Calculated properties

| formula | space group | case | theory | cell volume per atom [Å³/atom] | lab value |
|---|---|---|---|---|---|
| orthorhombic InB<sub>2</sub>P<sub>3</sub> | Imm2 | - | PBEsol | 15.1 | - |
| cubic ScCo<sub>2</sub> | Fd-3m | - | PBEsol | 13.0 | volume 13.63 Å³/atom (diffraction) |
| rhombohedral Fe<sub>5</sub>Ni | R-3m | biaxial ε<sub>∥</sub> = +0.8%, (11-20) plane | MEAM (force field) | 13.6 | - |
| orthorhombic TaNbMo<sub>2</sub>Al<sub>12</sub> | Pmmm | biaxial ε<sub>∥</sub> = -3%, (001) plane | PET-OMat-S (machine-learned potential) | 14.9 | - |
| CrTeMo2O12 | I4mm | - | PET-OMAD-S (machine-learned potential) | 14.4 | - |
| Ga2PSb | P-4m2 | +1.5% biaxial strain in the (001) plane | PBE+D4 | 24.6 | - |
| Ga2CS | P3m1 | - | revTPSS | 16.1 | - |
| rhombohedral B<sub>4</sub>Ge | R-3m | - | PET-OMat-S (machine-learned potential) | 9.6 | - |
| SnGe3C4 | Pm | - | PET-OMAD-S (machine-learned potential) | 13.2 | - |
| hexagonal TaWN<sub>2</sub> | P-6m2 | - | rev-vdW-DF2 | 10.4 | - |
| Mg2SnSiSb4 | I-4 | - | PBEsol | 32.1 | - |
| orthorhombic CsPbI<sub>2</sub>Br | Pmmm | starting symmetry: Pmmm | revPBE+D3(BJ) | 45.5 | CsPbI2Br (P21/m): volume 48.16 Å³/atom (295 K, diffraction) |